spinel ZnAl2Se4; hybrid DFT (HSE06); computed least direct gap: 2.58 eV [experiment: ZnAl2Se4 (I-4): band gap = 3.52 eV (13 K, optical energy gap)]
monoclinic As4 Be3 K2 Si1 in Cm, no. 8; hybrid DFT (HSE06); computed least direct gap: 0.62 eV
cubic As1 Ge1 H1 in P213, no. 198; hybrid DFT (HSE06); computed least direct gap: 2.89 eV
Li2S in Pnma; DFT (r2SCAN); computed least direct gap: 4.76 eV
monoclinic Cl2 H5 N1 V1 in P21/m, no. 11; DFT (r2SCAN); computed least direct gap: 2.50 eV
ZnCr2O2Cl4 in Cm; DFT (r2SCAN); computed least direct gap: 1.76 eV
monoclinic C2 N3 Na1 in C2, no. 5; hybrid DFT (HSE06); computed least direct gap: 4.08 eV
Be2Al2Se5 in C2; hybrid DFT (HSE06); computed least direct gap: 3.30 eV